GGA-PBEsol gives SrPbZr2O6 (I-42m, #121) (remark: doubtful) a CBM effective mass of 0.50 m_e.

HSE06@PBE gives alpha-LiAlO2 (ε_biax = -0.5% in the (11-20) plane) a calculated direct band gap of 8.898 eV.

SevenNet-l3i5 (machine-learned potential) predicts that YSc2In2N5 (Cm) has a relative energy E_rel (reference: C2/m ordering) of 7.266 meV atom⁻¹.

WC gives TaTiW2 (Pmmm) an average volume per atom of 16.2 Å³ per atom.

r²SCAN predicts that K2TaAsO6 (Fm-3m) has a CBM effective mass of 0.36 m_e.

PET-MAD-S 1.6 (machine-learned potential) gives zinc-blende ZnS a structural energy difference relative to the R3m form of -0.80 meV atom⁻¹.

GGA-PBE gives Nb2CN (Fd-3m, #227) (remark: doubtful: it includes the strain energy of another functional's geometry) a relative energy E_rel (reference: P4/mmm ordering) of -28.91 meV atom⁻¹.

revPBE+D3(BJ) gives SrSbSe2F (P4/nmm, #129) (ε_biax = +1.2% in the (001) plane) a strain energy Es of 2.332 meV atom⁻¹ and an average in-plane stress (σxx + σyy)/2 (tensile > 0) of 1.312 GPa.

GGA-PBEsol gives ordered Ge0.25Sn0.375Si0.375 (R3m, #160) (at a pressure of 0.5 GPa) a density of states at the Fermi level of 0.037 states/eV per atom.

GGA-PBEsol predicts that hexagonal diamond Si (P63/mmc) (remark: without LO-TO splitting) has a highest-frequency Γ mode without LO–TO splitting of 503 1/cm. As measured, Si (P63/mmc) has a highest zone-centre phonon of 516 cm⁻¹ (4-layer polytype, powder, Raman at room temperature).

GGA-PBE gives GeTiO4 (F-43m, #216) (ε_biax = -3% in the (001) plane) a calculated direct band gap of 4.355 eV.

GGA-PBEsol predicts that ScZn3C2 (P6/mmm) has an average volume per atom of 11.9 Å³ per atom.

RPBE predicts that CoPd (P-6m2, #187) (uniaxially strained by +2.4% along [11-20]) has a calculated band-gap energy of 0.00 eV. Experimentally, unstrained Pd0.5Co0.5 (alloy) has a band gap of 0 eV (metallic, no gap).

GGA-PBE predicts that Fe4Co3Pt (Cmmm, #65) (uniaxially strained by +2% along [010]) has an average volume per atom of 12.2 Å³ per atom.

LDA gives Ge4SSe3 (Pm) (+3.6% biaxial strain in the (001) plane) a calculated direct band gap of 0.912 eV.

GGA-PBE gives Cd2MnZnSe4 (Cm, #8) a magnetic moment per atom of 0.62 Bohr magnetons per atom.

PBEsol+D3 predicts that K2CdF2I2 (P4/mmm, #123) (remark: doubtful: it includes the strain energy of another functional's geometry) has an E_form of -1.95 eV per atom.

optB88-vdW predicts that TiAl2 (Cmmm) has an average volume per atom of 16.0 Å³ per atom. Measurements on TiAl2 (Cmmm) find a volume of 16.09 Å³/atom (diffraction).

SevenNet-l3i5 (machine-learned potential) gives Y2TaNbO8 (C2) (-1% biaxial strain in the (001) plane) a strain energy Es of 1.471 meV atom⁻¹ and an average in-plane stress (σxx + σyy)/2 (tensile > 0) of -1.929 GPa.

mBJ gives Na2GeO3 (Cmc21, #36) (at a pressure of 15 GPa) a CBM effective mass of 0.63 m_e.

GGA-PBEsol gives ordered Ga0.5Al1.5O3 (R-3, #148) (50% unlike-species pairs, R-3 ordering) an average volume per atom of 8.9 Å³ per atom.

PET-OMAD-S (machine-learned potential) predicts that Y2GaSn2Bi (Amm2, #38) (remark: without LO-TO splitting) has a highest-frequency Γ mode without LO–TO splitting of 182 1/cm.

GGA-PBE gives Cd3SeTe2 (Imm2) (+2.25% biaxial strain in the (001) plane) a CBM effective mass of 0.04 m_e.

optB88-vdW gives beta-Lu2Si2O7 a hole effective mass (harmonic mean over directions) of 2.683 m_e.